formula & symmetry & case & theory & remark & formation energy [eV per atom] & expt. \\
\hline
Re$_{5}$Ta$_{2}$ & C2/m & - & AM05 & doubtful: it includes the strain energy of another functional's geometry & 0.0 & - \\
Hf$_{3}$S$_{4}$SeTe & Cm & 2D sheet, 1 layer thick & PET-OMat-S (machine-learned potential) & doubtful: it includes the strain energy of another functional's geometry & -1.4 & - \\
InNi$_{8}$ & I4/mmm & - & PBEsol & - & 0.0 & - \\
PtRh$_{2}$IrCa$_{4}$Si$_{4}$ & Pm & - & MACE-MPA-0 (machine-learned potential) & - & -0.8 & - \\
Bi$_{2}$SSeI$_{2}$ & Pm & - & r2SCAN+D3(BJ) & - & -0.6 & - \\
Pt4SnGe3Se4 & P1 & - & PET-OMat-S (machine-learned potential) & - & -0.5 & - \\
V4FeGe3 & I4/mcm & - & MACE-MPA-0 (machine-learned potential) & - & -0.3 & - \\
Al$_{8}$CuRu$_{3}$ & Immm & - & HSE06 & doubtful: it includes the strain energy of another functional's geometry & -0.6 & - \\
RhEuSi$_{3}$ & I4mm & - & PBEsol & - & -0.8 & - \\
AgGe$_{2}$AsP$_{2}$ & Cc & - & r2SCAN & - & 0.0 & - \\
Ni$_{2}$Co$_{2}$RuSi$_{10}$ & I4/mmm & - & HSE06 & - & -0.4 & - \\
Ti$_{4}$Zr$_{3}$N$_{7}$ & R-3m & - & r2SCAN & - & -1.9 & - \\
In$_{2}$TaTi & P4/mmm & - & r2SCAN & - & -0.1 & - \\
VTe$_{5}$ & Cmcm & - & rVV10 & - & -0.1 & - \\
V$_{2}$Ta$_{2}$Si$_{4}$As$_{3}$P & I4mm & - & HSE06 & - & -0.6 & - \\
Pt$_{2}$MoSi$_{3}$ & Pmc2$_{1}$ & - & optB86b-vdW & doubtful: it includes the strain energy of another functional's geometry & -0.6 & - \\
Bi$_{4}$La$_{5}$Sb & Immm & - & vdW-DF-C09 & doubtful: it includes the strain energy of another functional's geometry & -1.1 & - \\
Zn$_{6}$SSe$_{2}$Te$_{3}$ & P3m1 & - & HSE06 & doubtful: it includes the strain energy of another functional's geometry & -0.7 & - \\
SrMgSn & Pnma & - & r2SCAN+rVV10 & doubtful: it includes the strain energy of another functional's geometry & -0.7 & - \\
LiCl & P63/mmc & - & HSE06 & - & -1.9 & LiCl (Fm-3m): formation enthalpy -408.5 kJ/mol (compiled standard enthalpy) \\
Sc2S & P4/nmm & - & HSE06 & doubtful: it includes the strain energy of another functional's geometry & -1.4 & - \\
Cu$_{2}$MoTi$_{5}$ & I4/mmm & - & r2SCAN & - & -0.1 & - \\
Al$_{4}$IrCo$_{3}$ & Pmmm & - & r2SCAN & - & -0.7 & - \\
Cu$_{2}$SiO$_{3}$ & Cmc2$_{1}$ & - & LAK & doubtful: it includes the strain energy of another functional's geometry & -1.7 & - \\